Simulation summary

| crystal | space group | case | method | result | experiment |
|---|---|---|---|---|---|
| C15 NbCr2 | Fd-3m | - | BLYP | density of states N(E) averaged over approximately EF ± 0.4 eV 1.175 states/eV per atom | - |
| NiCu2Al2 | R3m | - | r²SCAN | density of states N(E) averaged over approximately EF ± 0.4 eV 0.475 states/eV per atom | - |
| Ca3Mg8La | R3m | - | optB88-vdW | density of states N(E) averaged over approximately EF ± 0.4 eV 0.713 states/eV per atom | - |
| RhNiCu2Al4 | C2 | platinum-for-nickel substitution (Pt_Ni), 1/4 substitution | DFT-LDA | density of states N(E) averaged over approximately EF ± 0.4 eV 0.311 states/eV per atom | - |
| Sr2Au4Al3Ge | P-4m2 | - | GGA-PBEsol | density of states N(E) averaged over approximately EF ± 0.4 eV 0.416 states/eV per atom | - |
| MoRuCoSi3 | R3m | - | optB88-vdW | density of states N(E) averaged over approximately EF ± 0.4 eV 0.365 states/eV per atom | - |
| MgLaY | I4mm | - | r²SCAN-L | density of states N(E) averaged over approximately EF ± 0.4 eV 1.271 states/eV per atom | - |
| Ba2SrTaO6 | P21/c | - | r²SCAN-L | density of states N(E) averaged over approximately EF ± 0.4 eV 1.013 states/eV per atom | - |
| CaIn6Sn | P4/mmm | neutral indium vacancy (V_In) (site 1 of 2), periodic cell with 32 atoms | DFT-LDA | density of states N(E) averaged over approximately EF ± 0.4 eV 0.455 states/eV per atom | - |
| NbPd9Ag2 | P4/mmm | neutral palladium-on-silver antisite defect (Pd_Ag), periodic cell with 24 atoms | r²SCAN | density of states N(E) averaged over approximately EF ± 0.4 eV 0.821 states/eV per atom | - |
| VPd2Ag | Cmmm | - | r²SCAN | density of states N(E) averaged over approximately EF ± 0.4 eV 0.842 states/eV per atom | - |
| Y8CP3S4 | R-3m | neutral Y vacancy (next to 3 P and 3 S), 32-atom cell | r²SCAN | density of states N(E) averaged over approximately EF ± 0.4 eV 0.184 states/eV per atom | - |
| SrCa2MgAu4 | R-3m | silver-for-magnesium substitution (Ag_Mg), 1/4 substitution | HSE | density of states N(E) averaged over approximately EF ± 0.4 eV 0.411 states/eV per atom | - |
| Ti2Pt9Zn | P4/mmm | neutral Ti vacancy, 24-atom cell | r²SCAN | density of states N(E) averaged over approximately EF ± 0.4 eV 0.680 states/eV per atom | - |
| L12 FePd3 | - | - | AM05+SOC | density of states N(E) averaged over approximately EF ± 0.4 eV 1.086 states/eV per atom; highest spin moment of any atom 3.269 μ_B; maximum absolute local orbital moment 0.081 μ_B | ordered moment 2.73 μB (ordered AuCu3 type, for Fe) |
| Hf2Ge | P-62m | - | r²SCAN+SOC | density of states N(E) averaged over approximately EF ± 0.4 eV 0.463 states/eV per atom | - |